Calculated properties

Q: What does r²SCAN+rVV10 give for La₂Cr₂N₃F₃ (space group Pmc2₁, orthorhombic)?
A: The mean atomic volume is 12.5 A^3/atom.

Task: estimate the r2SCAN result for Sc₂SeS₂ (space group Immm, orthorhombic).
Answer: enthalpy of formation -2.11 eV atom⁻¹

Task: estimate the r²SCAN+U result for Cs3Co2O5 (space group P1).
Answer: mean atomic volume 19.9 A^3/atom

Q: What does r2SCAN give for Hg3S2Cl2 (space group Cmcm)?
A: The mean atomic volume is 27.3 A^3/atom.
In experiments on Hg3S2Cl2 (I213), the volume is 25.52 Å³/atom (diffraction).

Task: estimate the r²SCAN+U result for Mn2Fe3VO8 (space group Cm).
Answer: enthalpy of formation -1.95 eV atom⁻¹

Q: What does r²SCAN+rVV10 give for Zr₄SiTe₂Cl₂ (space group I4/mmm, tetragonal)?
A: The enthalpy of formation is -1.22 eV atom⁻¹.

Task: estimate the DD-RSH-CAM with spin-orbit coupling result for MgBrCl (space group P21/c).
Answer: theoretical energy band gap 7.91 eV

Q: What does r2SCAN give for Hf5Ti5Ni4Os6 (space group Pmm2)?
A: The crystal density is 13.46 g/cc, the formation energy with respect to competing phases is 36 meV/atom, the E_coh is 6.77 eV atom⁻¹ and the DOS at EF is 0.32 per eV per atom.